Simulation summary

At the HISS level, the (101) surface of Pd3Al (I4/mcm) (8.9 Å film) shows a theoretical band gap of 0.00 eV.

At the HSE06 level, Ta2Fe3Co intermetallic (P63/mmc) shows a theoretical band gap of 0.00 eV.

According to LDA, Mo2Re2S5Se3 (Pm) has a theoretical band gap of 0.00 eV.

At the GAM level, Ta8Nb3 intermetallic (C2/m) shows a theoretical band gap of 0.00 eV.

According to HSEsol, a sheet of SnPS3 (R-3) (3 layers) has a theoretical band gap of 2.10 eV.

At the HSE06 level, the Ni2Pd4Ge2Si(010) surface (Amm2) (16.3 Å thick film) shows a theoretical band gap of 0.00 eV.

According to mBEEF, the (001) surface of CaPtGe (P21/c) (3.5 Å film) has a theoretical band gap of 0.00 eV.

According to HSE06, ordered Mg0.2Hg0.8Se0.6S0.2Te0.2 (C2221) has a theoretical band gap of 0.25 eV.

According to LDA, stannite-type SnZnCu2S4 (remark: doubtful: the gap is so narrow that the bands may be crossed or inverted) has a theoretical band gap of 0.05 eV.

According to HSE06, the (11-20) surface of CsSrBiBr6 (P312) (11.5 Å film) has a theoretical band gap of 3.74 eV.

At the HSE06 level, a (001) slab of lanthanum vanadium oxide (LaVO4) (I41/a) (14.8 Å thick film) shows a theoretical band gap of 4.62 eV. In experiments on bulk LaVO4 (monoclinic monazite, P21/c), the band gap is 3.5 eV (powder).

According to rVV10, dehydroxylated pyrophyllite (Al2Si4O11) (P-1) has a theoretical band gap of 3.91 eV.

According to PBEsol, a (111)-oriented film of VPd3 intermetallic (thickness ~11 Å, Ni replacing the outermost Pd atoms) has a theoretical band gap of 0.00 eV.

At the HISS level, the (010) surface of MgSiPAs (Cc) (12.4 Å film) shows a theoretical band gap of 1.92 eV.

At the PBEsol level, VAg2PO6 (C2/m) shows a theoretical band gap of 1.38 eV.

At the HSE06 level, Ta3Nb2Au intermetallic (P4/mmm) shows a theoretical band gap of 0.00 eV.

At the r²SCAN level, Sc2Sb2SeS (P4mm) shows a theoretical band gap of 0.00 eV.

At the r²SCAN level, the ordered Cd0.6Hg0.4Te(100) surface (Imm2) (6.9 Å thick film) shows a theoretical band gap of 1.49 eV.

At the optB88-vdW level, scandium tin oxide (Sc3SnO) (P4/mbm) shows a theoretical band gap of 0.00 eV.

According to HISS, AuAlS2 (C2/m) has a theoretical band gap of 2.83 eV.

At the HSE06 level, a (10-10) slab of Ba2Pt3Zn6 intermetallic (P-62m) (6.8 Å thick film) shows a theoretical band gap of 0.00 eV.

At the HSE06 level, a (100) slab of AgIn8 intermetallic (I4/mmm) (9.8 Å thick film) shows a theoretical band gap of 0.00 eV.

According to BEEF-vdW, a (001) slab of cerium silver silicide (CeAgSi2) (Cmcm) (4.1 Å thick film) has a theoretical band gap of 0.00 eV.

According to HSE06, magnesium gallium tin arsenide (MgGa2SnAs4) (I-42m) has a theoretical band gap of 1.17 eV.